Computed values

We ran r2SCAN on PZT 50/50 (Pb2ZrTiO6) [R3m] and found that its volume per atom is 14 Å3/atom.

We ran PET-OMAD-S (machine-learned potential) on cubic aluminum nitride [F-43m] (+0.8% biaxial strain in the (110) plane) and found that its volume per atom is 11 Å3/atom. When unstrained AlN (P63mc) is measured, the volume is 10.43 Å³/atom (diffraction).

We ran PET-OMAD-S (machine-learned potential) on ferroelectric LiNbO3 [R3c] (+1.6% biaxial strain in the (10-10) plane) and found that its volume per atom is 11 Å3/atom. When unstrained LiNbO3 (R3c) is measured, the volume is 10.62 Å³/atom (diffraction).

We ran vdW-DF-cx on tin antimonide (SnSb) [P6/mmm] and found that its volume per atom is 28 Å3/atom. In experiments on SnSb (Fm-3m), the volume is 28.79 Å³/atom (diffraction).

When Hg2SSe [Cm] is calculated with PBE, the volume per atom is 29 Å3/atom.

We ran rigid-ion Morse (force field) on titania(B) (+1.5% biaxial strain in the (100) plane) (remark: doubtful: it relaxed to a cell whose proportions differ from the given one's by over 8%) and found that its volume per atom is 12 Å3/atom. Measurements on unstrained TiO2 (P42/mnm) find a volume of 10.41 Å³/atom (diffraction).

We ran PBEsol on CN2TaW2 [P-6m2] and found that its volume per atom is 10 Å3/atom.

When Se2SnZn [I4/mcm] is calculated with PET-OMAD-S (machine-learned potential) (remark: doubtful), the volume per atom is 21 Å3/atom.

When InN4ScY2 [R3m] (+2.4% biaxial strain in the (11-20) plane) is calculated with PET-MAD-S 1.6+D3(BJ) (machine-learned potential), the volume per atom is 14 Å3/atom.

We ran rev-vdW-DF2 on 2H-PbI2 [P-3m1] and found that its volume per atom is 42 Å3/atom. As measured, PbI2 (P-3m1) has a volume of 41.79 Å³/atom (diffraction).

We ran PBEsol on Ge3Si2Sn [P3m1] (+0.8% uniaxial strain along [1-100]) and found that its volume per atom is 24 Å3/atom.

We ran PET-OMat-S (machine-learned potential) on NiPt2Si4Ti [Pm] (-2% uniaxial strain along [010]) and found that its volume per atom is 15 Å3/atom.

When MoS2Se2W [P-6m2] is calculated with PBE+D3(BJ), the volume per atom is 19 Å3/atom.

When AlW [Cmmm] is calculated with PBE, the volume per atom is 15 Å3/atom.

We ran LDA on Na3SbAs2Cl2 [Fmm2] (at 3 GPa) and found that its volume per atom is 21 Å3/atom.

When TaNb2Ru9 [P4/mmm] (-2.4% uniaxial strain along [110]) is calculated with PBE, the volume per atom is 15 Å3/atom.